Simulation summary

With WC, we obtain for a nanosheet of AsSbSeTe$_{2}$ (remark: doubtful) a CBM depth below vacuum of 4.21 eV.
Calculations on AuAlAsI (R3m) with DFT-PBE yield a mean atomic volume of 28.4 Å^3/atom.
With rev-vdW-DF2, we obtain for 1T-TiSe2 (P-3m1) (-2% biaxial strain in the (0001) plane) a theoretical electronic band gap of 0.00 eV. In experiments on unstrained TiSe2 (1T, normal state (1x1x1), P-3m1), the band gap is 0.07 eV (300 K, earlier equilibrium experiments).
With DFT (r2SCAN), we obtain for sodium molybdate (Na$_{2}$MoO$_{4}$) (Fd-3m) (+1% [001] uniaxial strain) a softest optical mode frequency at q = 0 (negative if unstable) of 117.3 cm⁻¹, an orientationally averaged electronic relative permittivity ε$_{r}$,∞ of 2.800, a directionally averaged long-wavelength refractive index of 1.673 and an optical birefringence (extraordinary minus ordinary) of 0.005. In the lab, unstrained Na2MoO4 (Fd-3m) shows a refractive index of 1.714 (powder, at 589 nm, grain immersion).